Computed values

DFT (PBE) predicts that scheelite-type KTcO4 in I41/a (remark: without LO-TO splitting) has a highest optical phonon frequency at Γ of 915 cm⁻¹.
DFT (r2SCAN) predicts that orthorhombic NbWCN in Pmm2 ((010)-plane biaxial strain: -4.5%, cell clamped out of plane) (remark: without LO-TO splitting) has a highest optical phonon frequency at Γ of 765 cm⁻¹.
r2SCAN+rVV10 predicts that akimotoite (MgSiO3) (uniaxial [0001] strain of +1%) has a lowest zone-center optical phonon frequency (negative if imaginary) of 286.3 cm⁻¹.
EAM (force field) gives cubic Fe2CoNi in Fm-3m a modulus of rigidity (Hill average) of 54.35 GPa, a Hill-averaged Young's modulus of 146.2 GPa, a stiffness matrix element C11 of 177.8 GPa, a stiffness matrix element C12 of 146.3 GPa, a stiffness matrix element C44 of 116.2 GPa and a Hill-averaged Poisson ratio of 0.345.
DFT (r2SCAN) predicts that orthorhombic SnGe3Te4 in Cmmm (remark: doubtful: it includes the strain energy of another functional's geometry) has a formation energy per atom of -0.1 eV atom⁻¹.
PET-OMat-S (machine-learned potential) predicts that triclinic FeGe2Te2Se in P1 (remark: not the ground state) has a modulus of rigidity (Hill average) of 15.38 GPa, a Hill-averaged Young's modulus of 39.35 GPa, a Hill-averaged Poisson ratio of 0.279, a speed of sound (longitudinal, polycrystalline) of 2.917 km/s, a vt (polycrystal) of 1.615 km/s and a Debye temperature from elastic wave velocities of 182.9 K.
Measurements on unstrained ZnO (wurtzite, P63mc) find a band gap of 3.35 eV (300 K, direct). HSE06@PBE predicts that wurtzite ZnO in P63mc (+1.6% uniaxial strain along [1-100]) has a theoretical bandgap energy of 2.4 eV.
DFT (r2SCAN) gives rhombohedral CdZn3S2Se2 in R3m (biaxially strained by +1.2% in the (11-20) plane) a V/N of 23 A^3/atom.
DFT (PBE) predicts that rhombohedral KLuS2 in R-3m has a static k value of 13.
revPBE predicts that cubic KNbO3 has an energy per atom referenced to the Amm2 structure of 17.77 meV/atom.
PET-OMat-S (machine-learned potential) gives orthorhombic IrAuAg2 in Pmm2 (remark: without LO-TO splitting) a highest optical phonon frequency at Γ of 180 cm⁻¹.
DFT (PBEsol) gives orthorhombic CuGaSeTe in I212121 a cell length a of 5.777 angstrom, a unit-cell edge length b of 5.792 angstrom, a lattice parameter c of 11.51 angstrom, a calculated density of 5.864 g/cm3 and a ⟨dNN⟩ of 2.452 angstrom.
DFT (PBE) gives HfCoNi2Si4 in Pm (+1.6% uniaxial strain along [100]) a longest Hf–X distance (X = first-shell neighbor) of 3.390 angstrom and an average lateral strain of -0.602 %.
PBE+D3(BJ) predicts that PbSb2O6-type SrSb2O6 in P-31m (-3% uniaxial strain along [0001], other dimensions held) has a theoretical lowest direct bandgap of 2.589 eV.
When Co3O4 (Fd-3m) is measured, the volume is 9.43 Å³/atom (296 K, diffraction). DFT (PBEsol) predicts that Co3O4 in Fd-3m (remark: not the ground state) has a V/N of 9 A^3/atom.
SevenNet-0 (machine-learned potential) gives Ba3Zr2NbO9 in P4/mmm a bulk elastic modulus of 152 GPa.
DFT (LDA) gives rhombohedral In2Ga3As5 in R3m a V/N of 25 A^3/atom.
optB88-vdW gives LiAgCl2 in R-3m (remark: without LO-TO splitting) a highest optical phonon frequency at Γ of 280 cm⁻¹.
DFT (r2SCAN) predicts that wolframite-type ScTaO4 in P2/c (-1.5% uniaxial strain along [001]) (remark: doubtful) has an electron effective mass of 1.65 m0.
DFT (r2SCAN) gives TaNbAsP in Imm2 a density of states N(E) averaged over approximately EF ± 0.2 eV of 0.153 states/eV per atom.
DFT (PBE) predicts that trigonal Al3AsSb2 in P3m1 has a bulk elastic modulus of 54 GPa.
DFT (r2SCAN) predicts that orthorhombic Fe3CoPt4Ag4 in Pmm2 (remark: doubtful: it includes the strain energy of another functional's geometry) has a formation energy per atom of 0.0 eV atom⁻¹.
DFT (PBEsol) predicts that trigonal Cu3Se2Te in P3m1 (biaxially strained by +3% in the (0001) plane) has a cell length a of 4.079 angstrom, a lattice parameter c of 17.61 angstrom, a calculated density of 6.232 g/cm3, a ⟨dNN⟩ of 2.453 angstrom, a d_min(Te–first shell) of 2.525 angstrom and a longest Te–X distance (X = first-shell neighbor) of 2.627 angstrom.
DFT (r2SCAN) gives tetragonal Ti5CN4 in I4/m (biaxially strained by +1.6% in the (001) plane) a lattice strain Δd/d0 of the (001) planes of -0.787 %.
MACE-MPA-0 (machine-learned potential) predicts that orthorhombic WMo in Cmme ((010)-plane biaxial strain: +2%, cell clamped out of plane) (remark: without LO-TO splitting) has a highest optical phonon frequency at Γ of 196 cm⁻¹.
DFT (PBEsol) predicts that RbPb2I5 in I4/mcm (at 6 GPa) (remark: doubtful) has an electron effective mass of 0.32 m0.
Experimentally, BiFeO3 (R3c) has a volume of 12.47 Å³/atom (295 K, diffraction). SevenNet-0 (machine-learned potential) gives rhombohedral BiFeO3 a V/N of 13 A^3/atom.
Experimentally, Te (P3121) at ambient pressure has a volume of 33.99 Å³/atom (diffraction). PBE+D3(BJ) gives t-Te (at a pressure of 2 GPa) a V/N of 30 A^3/atom.
DFT (LDA) predicts that L21 Co2FeGe (remark: doubtful) has a density of states N(E) averaged over approximately EF ± 0.2 eV of 1.150 states/eV per atom and a spin polarization near the Fermi level of -62.18 %.
rev-vdW-DF2 gives Al3B5N8 in Pmm2 (at 2 GPa) an electron effective mass of 0.74 m0.
r2SCAN+D3(BJ) gives monoclinic LaLuSi2O7 in C2 (applied [100]–[010] shear of +2.25%) a theoretical bandgap energy of 5.3 eV.
mBJ predicts that tetragonal SrAl2ZrO6 in I-42m (at a pressure of 10 GPa) has a hole effective mass mh* harmonically averaged over directions of 1.123 m0.